First-principles data

Crystal & Symmetry & Case & Method & Remark & Result & experimental value \\
\hline
BeTi$_2$ & I4/mcm, tetragonal & - & isotropic Eliashberg theory in PBEsol & - & T$_c$ (isotropic Migdal–Eliashberg) 0.1 K & - \\
HgICl & Pmc21 & - & r²SCAN+rVV10 & - & magnetic moment per atom 0.0 μ_B/atom & - \\
ZrPbS$_3$ & Pnma, orthorhombic & - & HSE06 & - & calculated smallest direct gap 1.68 eV; calculated E$_g$^SOC 1.45 eV & - \\
Sn$_4$Co$_4$Pa$_3$Th & P-43m, cubic & - & r2SCAN & - & atomic volume 22 Å^3/atom & - \\
antifluorite Rb2Se & Fm-3m & - & r2SCAN & - & theoretical density 3.18 g/cm^3; energy relative to competing phases -180 meV/atom; E$_{coh}$ 2.60 eV/atom & density 3.22 g/cm³ (cubic, 298 K), cohesive energy 2.78 eV per atom (heats of formation) \\
SnSrS$_2$ & Pm, monoclinic & - & r2SCAN & - & average electron effective mass 0.16 m0 & - \\
RaLiCl$_3$ & P4/mbm, tetragonal & - & r2SCAN & - & theoretical density 4.64 g/cm^3; E$_{coh}$ 3.94 eV/atom & - \\
V$_2$BiSmO$_8$ & I-4m2, tetragonal & window: 780 1250 & r2SCAN & - & strongest IR peak position (780–1250 cm⁻¹) 792 cm⁻¹; integrated molar absorption coefficient of the strongest IR line from 780 to 1250 cm⁻¹ 4292 km/mol per formula unit; integrated infrared intensity per unit volume over the 780–1250 cm⁻¹ region 29.14 km/mol per Å³; IR intensity ratio I$_{max}$(780–1250 cm⁻¹)/I$_{total}$(full spectrum) 31 %; highest Γ-point phonon frequency without LO–TO splitting 893 cm⁻¹ & - \\
Be$_2$NaAs$_2$ & Pnma, orthorhombic & - & r²SCAN+rVV10 & - & magnetic moment per atom 0.0 μ_B/atom & - \\
RbGeICl$_2$ & Cm, monoclinic & - & HSE06 & - & calculated smallest direct gap 1.38 eV & - \\
CdBaS$_2$ & Cmcm, orthorhombic & - & r2SCAN & - & atomic volume 28 Å^3/atom & CdBaS2 (Pnma): volume 26.38 Å³/atom (diffraction) \\
scandium carbodiimide (Sc$_2$(CN$_2$)$_3$) & C2/m, monoclinic & - & r²SCAN+rVV10 & - & volumetric elastic modulus 72 GPa; shear modulus μ 24 GPa; Young's modulus (Y) 66 GPa & - \\
C49 titanium digermanide & - & compare: mixture & PBE & - & volume per atom (PBE) 16.39 Å^3/atom; PBE formation energy -0.411 eV/atom & TiGe2 (Fddd): volume 15.97 Å³/atom (diffraction) \\
GaAuTe$_2$ & I-42d, tetragonal & - & r²SCAN with spin-orbit coupling & - & E$_{inv}$ (r2SCAN, negative for inverted bands) -0.36 eV & - \\
Ag$_2$GeBr$_6$ & C2/m, monoclinic & - & r²SCAN+rVV10 & - & theoretical density 5.18 g/cm^3; energy relative to competing phases 97 meV/atom; E$_{coh}$ 2.61 eV/atom & - \\
CaThB4C4 & P4/m & - & PBEsol & - & theoretical density 5.65 g/cm^3; DOS at the Fermi level 0.22 per eV per atom & - \\
Na$_2$Cs$_3$H$_5$ & I4/mmm, tetragonal & - & the Bethe-Salpeter equation (on r²SCAN's bands) & - & E$_b$^BSE (lowest singlet exciton) 0.783 eV; energy of the first bright exciton relative to the lowest singlet exciton 0.000 meV; E(first non-dark singlet) − E(S$_1$) 0.000 meV; singlet–triplet energy gap ΔE$_{ST}$ 353.1 meV & - \\
Ag$_3$SCl & R3m, rhombohedral & - & HSE06 & - & calculated energy gap 0.0 eV & - \\
Al$_2$Sc$_3$C$_2$PO$_2$ & R-3m, rhombohedral & - & r2SCAN & - & atomic volume 13 Å^3/atom & - \\
PtBaP$_2$ & Cmcm, orthorhombic & - & r²SCAN+rVV10 & - & atomic volume 24 Å^3/atom & - \\
CsPd5TlTe2 & P4/mmm & - & PBEsol & - & electrical resistivity of a square nanowire 8 nm wide at 300 K 29.9 μΩ·cm & - \\
Si$_3$H$_2$Se & C2/m, monoclinic & - & r²SCAN+rVV10 & - & theoretical density 2.29 g/cm^3; energy relative to competing phases 80 meV/atom; E$_{coh}$ 3.69 eV/atom & - \\
BaAsS$_3$ & P2$_1$/c, monoclinic & gap: HSE06 & the Bethe-Salpeter equation (on r²SCAN's bands) & - & E$_b$^BSE (lowest singlet exciton) 0.717 eV; energy of the first bright exciton relative to the lowest singlet exciton 0.000 meV; E(first non-dark singlet) − E(S$_1$) 0.000 meV; total oscillator strength per unit volume of the lowest-energy bright exciton 0.14 per nm³; oscillator strength of the first bright exciton along its strongest polarization direction 0.4 per nm³; singlet–triplet energy gap ΔE$_{ST}$ 470.3 meV & - \\
LiBe2BS4 & I-4 & - & r²SCAN, at 0 K, by one route & - & spontaneous polarization 0.0 μC cm⁻² & - \\
HfZrO4 & P21212 & - & r2SCAN & without LO-TO splitting & maximum zone-center phonon frequency (no LO-TO splitting) 778 cm⁻¹ & - \\
MoPb12S2 & R3m & - & r²SCAN+rVV10 & - & magnetic moment per atom 0.0 μ_B/atom & - \\
Sc$_4$NaSe$_5$ & I4/m, tetragonal & - & r²SCAN+rVV10 & - & smallest principal plasma frequency ħω_p 3.20 eV; flat-surface solar absorptance 55 %; localized surface plasmon resonance quality factor −ε$_1$/ε$_2$ at 633 nm 0.00; reflectivity R(λ = 633 nm) 16 %; daylight transmittance at a film thickness of 200 nm 15 %; reflectance contrast between polarisations at 633 nm 7 points & - \\
ReMoO$_6$ & P4mm, tetragonal & - & PBEsol & - & magnetic moment per atom 0.0 μ_B/atom & - \\
Cr$_2$SeS$_2$ & C2/c, monoclinic & - & r2SCAN & - & atomic volume 18 Å^3/atom & - \\
KAuTe & Pmma & gap: HSE06, wavelength: 589, thickness: 500 & an independent-particle absorption spectrum (r²SCAN+rVV10, shifted to HSE06's gap) & on HSE06's gap & linear absorption coefficient at a wavelength of 589 nm 0.00 per μm; theoretical maximum solar cell efficiency for a film 500 nm thick 2.6 %; n(589 nm) 2.65; birefringence Δn at 589 nm 0.974 & - \\
CdCl2-type CdBr2 & R-3m & - & HSE06 & - & calculated energy gap 4.0 eV & band gap 4.5 eV \\
SnPb$_2$Sr & P3m1, trigonal & - & r2SCAN & - & energy relative to competing phases 22 meV/atom; DOS at the Fermi level 0.16 per eV per atom & - \\